Compound	Symmetry	Case	observed	Functional	Remark	Result
Ge3S2Se	#164	-	-	DFT-r2SCAN	-	bulk modulus 66 GPa
In2Si2O7	C2/m	+1.5% biaxial strain in the (100) plane	-	PET-OMAD-S (machine-learned potential)	-	energy relative to the unstrained cell 3.695 meV/atom; mean in-plane stress, positive in tension 3.238 GPa
tetragonal O3PbTi	#99	(001) biaxial strain, ε = -1.6%	unstrained O3PbTi (tetragonal perovskite, P4mm): highest zone-centre phonon 626.8 cm⁻¹ (ceramic, 300 K, unpolarised Raman)	PET-MAD-S 1.6 (machine-learned potential)	without LO-TO splitting	highest zone-center phonon frequency 733 cm⁻¹
zinc-blende InP	-	(001) biaxial strain, ε = -2%	unstrained InP (zincblende, F-43m): band gap 1.42 eV (0 K)	HSE06@PBE	-	calculated smallest direct gap 1.121 eV
hexagonal La2O3	#164	(0001) biaxial strain, ε = +3%	-	DFT-PBE	-	mean electron effective mass 1.28 electron masses
MgNiTe2	#115	-	-	DFT-PBE	-	density of states at the Fermi level 0.756 states/eV per atom; mean Fermi velocity 4.062 10⁵ m/s
3R-MoSSe	-	(0001) biaxial strain, ε = -1%	MoSSe (Janus 2H-type monolayer, P3m1): highest zone-centre phonon 441 cm⁻¹ (monolayer, 298 K, Raman)	MACE-MPA-0+D3(BJ) (machine-learned potential)	without LO-TO splitting	highest zone-center phonon frequency 437 cm⁻¹
N2Zr3	#167	(10-10) biaxial strain, ε = -0.5%	-	DFT-PBEsol	-	volume 14 Å³ per atom
ordered Na1.5Li1.5As	#156	-	-	DFT-PBE	-	volume 21 Å³ per atom
AlBr2Cl2Cu	#8	ε_[010] = +1%, uniaxial	-	PBE+D3(BJ)	-	energy relative to the unstrained cell 0.437 meV/atom; uniaxial stress, positive in tension 0.659 GPa
As2CaPd2	#139	(001) biaxial strain, ε_∥ = -4.5%, ε_⊥ = 0	-	PET-OMat-S (machine-learned potential)	-	lowest optical phonon at the zone centre (negative if imaginary) 64.90 cm⁻¹
GeSi2	#164	+2.4% uniaxial deformation along [1-100], cell otherwise fixed	-	Tersoff (force field)	without LO-TO splitting	highest zone-center phonon frequency 507 cm⁻¹
Cu2HfMnS4	#121	-	-	DFT-PBEsol	not the ground state	density 5.232 g/cm³; mean distance to the nearest neighbour 2.305 Å; lattice constant a 5.405 Å; lattice constant c 10.62 Å; mean distance from the Hf site to its 4 nearest neighbours 2.399 Å
Al5Co2Rh3	#12	-	-	DFT-PBEsol	-	density of states within about 0.2 eV of the Fermi level 0.364 states/eV per atom
Ga2ISb	#156	-	-	rVV10	-	formation energy -0.2 eV per atom
CuAu-I ordered In0.5Ga0.5As	#115	ε_[110] = -1.5%, uniaxial	-	DFT-PBE	-	energy relative to the unstrained cell 1.027 meV/atom; uniaxial stress, positive in tension -0.794 GPa
GeSc2Te4	#119	-	-	DFT-PBE	doubtful: the gap is so narrow that the bands may be crossed or inverted	calculated band gap 0.1 eV
hcp Au	#194	-	-	DFT-PBE	-	density of states within about 0.2 eV of the Fermi level 0.296 states/eV per atom; mean Fermi velocity 13.02 10⁵ m/s
CsF7Mn2	#65	-	-	PBE+U	-	formation energy -2.8 eV per atom
GeV3	#221	with the lattice vectors of Nb3Ge	-	DFT (LDA)	doubtful	mean Fermi velocity 1.642 10⁵ m/s
O9Pb3Ti2Zr	#6	(001) biaxial strain, ε = +2.4%	-	DFT-PBE	-	hole mass (harmonic mean over directions) 0.548 m_e
beta-N4Si3	#176	(10-10) biaxial strain, ε = +2%	unstrained N4Si3 (P63/m): volume 10.39 Å³/atom (150 K, diffraction)	DFT-PBE	-	volume 11 Å³ per atom
Cd4PbS4Se	#119	(100) biaxial strain, ε = +3%	-	DFT (LDA)	-	lattice constant c 31.14 Å; density 5.283 g/cm³; mean distance to the nearest neighbour 2.568 Å; shortest distance from S to its first shell of neighbours 2.523 Å; longest distance from S to its first shell of neighbours 2.823 Å; strain normal to the (100) plane -3.191 %
ordered Sn0.2Si0.3Ge0.5	#44	ε_[010] = +1.5%, uniaxial	-	PBE0@PBE	-	calculated band gap 1.3 eV
AlAs2In2P	#44	under +1.5% shear between [010] and [001]	-	DFT-PBEsol	-	calculated smallest direct gap 0.551 eV
INbP	#187	-	-	rev-vdW-DF2	-	density of states within about 0.2 eV of the Fermi level 0.956 states/eV per atom
Co3GeRuSi3	#146	(0001) biaxial strain, ε_∥ = +1.5%, ε_⊥ = 0	-	PET-OMat-S (machine-learned potential)	-	energy relative to the unstrained cell 7.073 meV/atom; mean in-plane stress, positive in tension 6.087 GPa
Ba2BiTaO6	C2/m	-1.5% biaxial strain in the (100) plane	-	PET-OMAD-S (machine-learned potential)	-	energy relative to the unstrained cell 6.232 meV/atom; mean in-plane stress, positive in tension -4.331 GPa
SnSiC2	P63mc	+1.5% shear strain between [1-100] and [0001]	-	GW (G0W0@PBE)	-	calculated band gap 1.7 eV
GeS6SiSn	#9	at 1 GPa	-	DFT-r2SCAN	-	calculated smallest direct gap 2.200 eV
MoS4Se2W2	#156	ε_[0001] = +1%, uniaxial	-	PET-OMat-S+D3(BJ) (machine-learned potential)	-	volume 18 Å³ per atom
ordered Sn0.5Si0.5O2	#22	(001) biaxial strain, ε = -3%	-	PBE+D3(BJ)	-	mean electron effective mass 0.61 electron masses